First-principles data

1. Zr₃CuAu₂Ga₃Sn₃ (P1̄), (010) biaxial strain, ε_∥ = -3%, ε_⊥ = 0: HSE06 density of electronic states g(E) within roughly 0.4 eV on either side of the Fermi level 0.296 states/eV per atom, strain energy E_s 30.02 meV per atom, average of the two in-plane principal stresses (tension taken as positive) -9.244 GPa
2. scandium titanium tin nitride Sc₂TiSnN (P4/mmm): PET-OMat-S (machine-learned potential) atomic volume 17 Å3/atom
3. MgCdZn2S4 (I-4): rev-vdW-DF2 atomic volume 22 Å3/atom
4. TeSeO₆ (R32), SL with (m, n) = (2, 2): GGA-PBEsol CBM effective mass 0.45 m₀
5. intermetallic NbAuAl (P6̄m2), at the lattice parameters of HfAuAl: rev-vdW-DF2 density of electronic states g(E) within roughly 0.2 eV on either side of the Fermi level 0.617 states/eV per atom, mean Fermi velocity ⟨v_F⟩ 2.562 10⁵ m/s
6. CdAlSiN₃ (P2₁), under biaxial strain of -3% in the (100) plane: HSEsol calculated minimum vertical band gap 4.366 eV, strain energy E_s 24.78 meV per atom, average of the two in-plane principal stresses (tension taken as positive) -11.93 GPa
7. intermetallic BaZn₂PtAu (I4mm): r²SCAN bulk resistivity at room temperature 22 μΩ cm
8. tetragonal yttrium niobate: DSH calculated electronic band gap 6.5 eV [observed: YNbO4 (monoclinic fergusonite, C2/c): band gap = 4.55 eV (powder, UV-vis diffuse reflectance)]
9. bismuth oxide (R3̄c): HSE06 calculated electronic band gap 3.3 eV [observed: Bi2O3 (phase not stated): band gap = 2.8 eV (n-type electrode)]
10. LaCuO2 (Pmma): r²SCAN ΔE_f -2.2 eV atom⁻¹
11. intermetallic AgLaYAl (F4̄3m): HSE06 atomic volume 27 Å3/atom
12. Ge2ZnS2Te (P3m1): GGA-PBEsol atomic volume 21 Å3/atom